DFT results

Within GGA-PBEsol, monoclinic TaTiSi4(001) (P2/c, monoclinic) (film 8.3 angstroms in thickness) is found to have a calculated band gap of 0.00 eV. Within PBE0@PBE, a (100) slab of stishovite (silicon dioxide) (film 8.5 angstroms in thickness) is found to have a calculated band gap of 7.27 eV. In the lab, bulk SiO2 (P42/mnm) shows an optical gap of 8.75 eV (single crystal, 290 K, optical absorption threshold). Within r²SCAN, rhombohedral GaInAsSb(11-20) (R3m, rhombohedral) (film 4.3 angstroms in thickness) is found to have a calculated band gap of 1.63 eV. tetragonal NiPdGe(001) (P4/nmm, tetragonal) (film 18.9 angstroms in thickness) was studied in r²SCAN, where its calculated band gap equals 0.00 eV. Within HSE06@PBE, In4AlGa3S3Se5 (Pm) is found to have a calculated band gap of 1.44 eV. Within r²SCAN+D3(BJ), monoclinic BiSbSeTe2 (P2/m, monoclinic) is found to have a calculated band gap of 0.32 eV. Within rev-vdW-DF2, rhombohedral NbCuO3(11-20) (R-3c, rhombohedral) (film 10.3 angstroms in thickness) is found to have a calculated band gap of 0.92 eV. As measured, bulk NbCuO3 (C2/m) has a band gap of 2.0 eV (approximate value). The (110) surface of MgO (Fm-3m) (6.0 Å film) was studied in r²SCAN, where its calculated band gap equals 2.51 eV. In experiments on bulk MgO (rock-salt, Fm-3m), the band gap is 7.8 eV (approximate). orthorhombic SnSiO4(010) (Cmmm, orthorhombic) (film 16.1 angstroms in thickness) was studied in r²SCAN, where its calculated band gap equals 2.16 eV. Within HSE06@PBE, a 2D slab of ZrHfP2ICl (remark: doubtful: the step to a band edge, which was taken from another method's bands, may not hold here) is found to have a calculated band gap of 1.92 eV. Within PW91, rhombohedral Zn2SSe (R3m, rhombohedral) is found to have a calculated band gap of 1.51 eV. c-boron nitride(110) (film 7.7 angstroms in thickness) was studied in HSE03, where its calculated band gap equals 3.60 eV. As measured, bulk BN (cubic (zincblende), F-43m) has a band gap of 6.0 eV (indirect). Within HSE06, monoclinic VTaO5(010) (P21/m, monoclinic) (film 7.4 angstroms in thickness) is found to have a calculated band gap of 3.08 eV. AgAlSSe (Cc) was studied in HSE06, where its calculated band gap equals 2.64 eV. tetragonal GaIn3Se4 (I-42m, tetragonal) was studied in HSE06 (remark: doubtful: the step to a band edge, which was taken from another method's bands, may not hold here), where its calculated band gap equals 0.00 eV. Within GGA-PBEsol, a 2D slab of Al6Te3SeS2 is found to have a calculated band gap of 1.13 eV.